{"compound": "Mg2ZnCdTe4", "space_group": "P-4m2", "system": "2 + 2 superlattice", "method": "PET-MAD-S 1.6+D3(BJ) (machine-learned potential)", "atomic volume [Å³ per atom]": 32.0}
{"compound": "cubic CdCsCl3", "experimental value": "volume 28.12 Å³/atom (diffraction)", "method": "DFT-r2SCAN", "atomic volume [Å³ per atom]": 29.1}
{"compound": "zinc-blende InSb", "space_group": "F-43m", "experimental value": "volume 33.98 Å³/atom (diffraction)", "method": "PET-OMat-S (machine-learned potential)", "atomic volume [Å³ per atom]": 36.5}
{"compound": "WMoGe2Si2", "space_group": "Cmm2", "system": "superlattice, 2/2 stacking", "method": "DFT-PBE", "atomic volume [Å³ per atom]": 14.5}
{"compound": "BiAlGaSb", "space_group": "P3m1", "system": "superlattice, 1/1 stacking", "method": "DFT-PBEsol", "atomic volume [Å³ per atom]": 30.3}
{"compound": "Bi4O4TeS", "space_group": "P4/mmm", "system": "superlattice, 1/1 stacking", "method": "MACE-MPA-0 (machine-learned potential)", "atomic volume [Å³ per atom]": 19.3}
{"compound": "Mg2PbHgSe4", "space_group": "P3m1", "system": "superlattice, 1/1 stacking", "method": "PET-OMAD-S (machine-learned potential)", "atomic volume [Å³ per atom]": 29.6}
{"compound": "LaThAg4", "space_group": "P6/mmm", "system": "1 + 1 superlattice", "method": "AM05", "atomic volume [Å³ per atom]": 22.6}
{"compound": "cubic AlLaO3", "experimental value": "volume 11.08 Å³/atom (diffraction)", "method": "DFT-r2SCAN", "atomic volume [Å³ per atom]": 10.8}
{"compound": "YLaCF", "space_group": "R3m", "system": "superlattice, 1/1 stacking", "method": "DFT-PBEsol", "atomic volume [Å³ per atom]": 17.2}
{"compound": "GaIn3Te2Se2", "space_group": "P3m1", "method": "r²SCAN+D3(BJ)", "atomic volume [Å³ per atom]": 31.4}
{"compound": "Pb2Sn2Se2TeS", "space_group": "P4/mmm", "system": "superlattice, 3/3 stacking", "method": "DFT-r2SCAN", "atomic volume [Å³ per atom]": 29.2}
{"compound": "Hf6AlSn", "space_group": "Pm-3", "method": "PET-OMat-S (machine-learned potential)", "atomic volume [Å³ per atom]": 21.2}
{"compound": "Ba2Sb", "space_group": "I4/mmm", "method": "DFT-r2SCAN", "atomic volume [Å³ per atom]": 43.6}
{"compound": "Ga2SbBi", "space_group": "R3m", "method": "PET-MAD-S 1.6 (machine-learned potential)", "atomic volume [Å³ per atom]": 30.5}
{"compound": "Mo2WTaP4", "space_group": "Pmm2", "method": "DFT-r2SCAN", "atomic volume [Å³ per atom]": 14.8}
{"compound": "PdNiCo6", "space_group": "Pmn21", "system": "superlattice, 2/2 stacking", "method": "EAM (force field)", "atomic volume [Å³ per atom]": 11.7}
{"compound": "SnIn3PdCuAu2", "space_group": "Pmm2", "system": "superlattice, 1/1 stacking", "method": "DFT-PBE", "atomic volume [Å³ per atom]": 20.4}
{"compound": "Y2Ca2RbCsTe6", "space_group": "Amm2", "system": "superlattice, 1/1 stacking", "method": "DFT-PBE", "atomic volume [Å³ per atom]": 41.3}
{"compound": "WRu2Co", "space_group": "P-6m2", "method": "DFT (LDA)", "atomic volume [Å³ per atom]": 13.1}
{"compound": "Ta2LiKO6", "space_group": "R3", "method": "r²SCAN+D3(BJ)-ATM", "atomic volume [Å³ per atom]": 12.2}
{"compound": "AlGaSb2", "space_group": "P3m1", "system": "1 + 1 superlattice", "method": "DFT-r2SCAN", "atomic volume [Å³ per atom]": 29.2}
{"compound": "Al2Cr2MoNbC2", "space_group": "P3m1", "system": "superlattice, 2/2 stacking", "method": "DFT (LDA)", "atomic volume [Å³ per atom]": 12.1}
{"compound": "Mo2TeSSe2", "space_group": "R3m", "system": "2 + 2 superlattice", "method": "DFT (LDA)", "atomic volume [Å³ per atom]": 20.1}